Computed values

1. YScW4 (F-43m): r2SCAN unscreened plasma energy of free electrons 5.16 eV, lowest plasmon 19.10 eV, sunlight absorbed by an opaque piece 36 %, daylight through a 10 nm film 13 %, mean interband ε2 from 800 to 2500 nm 41
2. Al2Np2O5 (P4/mmm): r2SCAN shifted to the HSE06 gap refractive index at long wavelengths 2.60, electronic permittivity 6.78, refractive index at 589 nm 3.14, birefringence at long wavelengths 0.285, birefringence at 589 nm 0.648, onset of direct absorption at 1 per μm 1.98 eV
3. Cs2KRuOF5 (I4mm): r2SCAN quadrupole coupling size (K) 0.586 MHz, highest NQR line (K) 0.293 MHz, field gradient Vzz (Ru) 5.91 ×10²¹ V/m², field gradient's asymmetry (Ru) 0.00, quadrupole coupling size (Ru) 65.8 MHz, highest NQR line (Ru) 19.7 MHz
4. CsAl(NH2)4 (P4/n): r2SCAN+rVV10 volume 10.2 Å³ per atom [observed: volume 11.03 Å³/atom (diffraction)]